DFT results

FrCs$_3$At$_4$ [No. 229] was studied in r2SCAN+D3(BJ)-ATM, where its volume equals 51.9 Å³ per atom.
Within PBEsol, CdHgZn4Se2Te4 [C2] is found to have a volume of 28.0 Å³ per atom.
NbCoSi [No. 189] was studied in AM05, where its volume equals 13.0 Å³ per atom.
Within LDA, InAl$_3$N$_3$P [No. 156] is found to have a volume of 13.6 Å³ per atom.
Within MACE-MPA-0 (machine-learned potential), KRbPdH$_2$ [No. 63] is found to have a volume of 22.7 Å³ per atom.
Within r2SCAN+D3(BJ), CuF$_3$ (copper(III) fluoride) [No. 12] is found to have a volume of 12.0 Å³ per atom.
Mg$_2$Pb$_2$SnS$_5$ [No. 160] was studied in PET-MAD-S 1.6 (machine-learned potential), where its volume equals 22.6 Å³ per atom.
Fr$_3$Cs$_2$HBr$_4$ [No. 12] was studied in r²SCAN, where its volume equals 48.0 Å³ per atom.
IrAsTe [Pmn21] (+2% biaxial strain in the (100) plane) was studied in optB86b-vdW, where its volume equals 21.4 Å³ per atom.
Within PET-OMAD-S (machine-learned potential), GePtS$_3$Se [No. 12] is found to have a volume of 20.2 Å³ per atom.
Within PBEsol, Hg4Se3Te [R3m] (+2.4% biaxial strain in the (11-20) plane) is found to have a volume of 30.9 Å³ per atom.
Within PBEsol, In$_4$NSbPAs [No. 8] (uniaxial [010] strain of +1.5%) is found to have a volume of 25.1 Å³ per atom.
ordered Ba$_{0.5}$Ca$_{0.5}$Se$_3$ [No. 38] was studied in PBEsol, where its volume equals 29.4 Å³ per atom.
Within optB86b-vdW, Ru$_2$Pt [No. 139] is found to have a volume of 14.2 Å³ per atom.
ordered Sn$_{0.25}$Ge$_{0.75}$ [No. 8] was studied in HSE06, where its volume equals 25.9 Å³ per atom.
Co$_3$GeAl$_2$ [No. 123] was studied in rSCAN, where its volume equals 11.5 Å³ per atom.
Within LDA, L12 VRh$_3$ (uniaxial [001] strain of -1.2%) is found to have a volume of 13.0 Å³ per atom. Experiment gives unstrained VRh3 (Pm-3m) a volume of 13.66 Å³/atom (diffraction).
Within LDA, β-GaS [P63/mmc] is found to have a volume of 20.7 Å³ per atom. In the lab, it shows a volume of 21.57 Å³/atom (diffraction).
Within EAM (force field), Au3Cu5 [Cmmm] is found to have a volume of 13.9 Å³ per atom.
Zn$_2$GeO$_4$ (zinc germanate) [No. 121] was studied in MACE-MPA-0 (machine-learned potential), where its volume equals 13.7 Å³ per atom. In the lab, Zn2GeO4 (R-3) shows a volume of 13.41 Å³/atom (diffraction).
Within PET-MAD-S 1.6 (machine-learned potential), ordered ZrGe$_{0.5}$Sn$_{0.5}$O$_4$ [No. 82] is found to have a volume of 11.0 Å³ per atom.
Within PBEsol, ordered Mg$_{0.5}$Cd$_{0.5}$Se [No. 115] is found to have a volume of 27.1 Å³ per atom.
Within r²SCAN, Pt$_3$Si [No. 221] is found to have a volume of 14.6 Å³ per atom.
Within rVV10, F (fluorine) [No. 166] (3 GPa) is found to have a volume of 11.5 Å³ per atom.